DFT results

MS2 predicts that LiLaO₂ [R-3m] has an average volume per atom of 18 Å³/atom.
r²SCAN+D3(BJ) gives NaLiZrF₆ [P312] an average volume per atom of 12 Å³/atom.
GFN1-xTB (tight binding) predicts that beta-Sn [I41/amd] (+1% biaxial strain in the (110) plane) has an average volume per atom of 22 Å³/atom. Experiment gives unstrained Sn (I41/amd) a volume of 27.05 Å³/atom (diffraction).
PET-OMat-S (machine-learned potential) gives SrZnP [C2/m] an average volume per atom of 24 Å³/atom.
r²SCAN+D3(BJ) predicts that Ba₂IrCu [R3m] (at a pressure of 1 GPa) has an average volume per atom of 33 Å³/atom.
HSE12 predicts that Ir₂In₂B [Immm] (at a pressure of 3 GPa) has an average volume per atom of 15 Å³/atom.
HSE06 gives CsK₂AgO₂ [I4/mmm] an average volume per atom of 24 Å³/atom.
r2SCAN gives zinc blende InSb [F-43m] (+1.2% strain applied along the [110] axis) an average volume per atom of 35 Å³/atom. In the lab, unstrained InSb (F-43m) shows a volume of 34.12 Å³/atom (diffraction).
r²SCAN+D3(BJ) predicts that ZrTe2 [R-3m] has an average volume per atom of 32 Å³/atom.
PBEsol predicts that BeZnSe₂ [P-4m2] has an average volume per atom of 20 Å³/atom.
r²SCAN+SOC gives BaRhGeSi₂ [I4mm] an average volume per atom of 20 Å³/atom.
LDA gives GaB₃N₄ [Pm] an average volume per atom of 8 Å³/atom.